We ran DFT (PBEsol) on hexagonal YZn$_{5}$ (P6/mmm, no. 191) and found that its density is 7.120 g/cc, its average nearest-neighbor distance is 2.627 Å, its unit-cell parameter a is 5.215 Å, its lattice parameter c is 4.117 Å and its mean Y-site bond distance (CN = 18) is 3.218 Å. In the lab, it shows a = 5.185, c = 4.382 Å (diffraction).
When trigonal In$_{3}$AsSb$_{2}$ (P3m1, no. 156) is calculated with DFT (PBEsol), the ΔH$_{f}$ is -0.10 eV atom⁻¹.
When orthorhombic MoAg (Cmmm, no. 65) (uniaxial strain ∥ [100]: -2.4%) is calculated with DFT (PBEsol), the longest Ag–X distance (X = first-shell neighbor) is 3.329 Å and the mean ε$_{trans}$ is 1.247 %.
We ran DFT (PBEsol) on a 2D sheet of WSSe (remark: doubtful) and found that its E$_{vac}$ − E$_{F}$ is 4.87 eV.
We ran DFT (r2SCAN) on w-AlN (+3% isotropic strain within the (0001) plane) and found that its unit-cell parameter a is 3.200 Å, its lattice parameter c is 4.889 Å, its density is 3.140 g/cc, its average nearest-neighbor distance is 1.906 Å, its minimum first-shell coordination distance d$_{min}$ of N is 1.906 Å and its longest N–X distance (X = first-shell neighbor) is 1.924 Å. In experiments on unstrained AlN (2H, P63mc), the density is 3.26 g/cm³. In experiments on unstrained AlN (wurtzite, P63mc), a = 3.112, c = 4.982 Å.
When zinc-blende CdS (F-43m) (-2% biaxial strain in the (001) plane) is calculated with DFT (PBE), the strain-induced change in total energy is 3.519 meV atom⁻¹ and the avg. in-plane stress (+ = tension) is -0.992 GPa.
We ran rev-vdW-DF2 on monoclinic Sn$_{5}$O$_{6}$ (P2$_{1}$/c, no. 14) (uniaxial strain ∥ [001]: +2.4%) and found that its unit-cell parameter a is 13.71 Å, its length of lattice vector b is 4.836 Å, its lattice parameter c is 5.985 Å, its density is 5.778 g/cc, its average nearest-neighbor distance is 2.098 Å and its minimum first-shell coordination distance d$_{min}$ of O is 2.096 Å.
We ran DFT (LDA) on tetragonal MgO (P4$_{2}$/mnm, no. 136) and found that its theoretical band gap E$_{g}$ is 3.36 eV. Measurements on MgO (rock-salt, Fm-3m) find a band gap of 7.8 eV (approximate).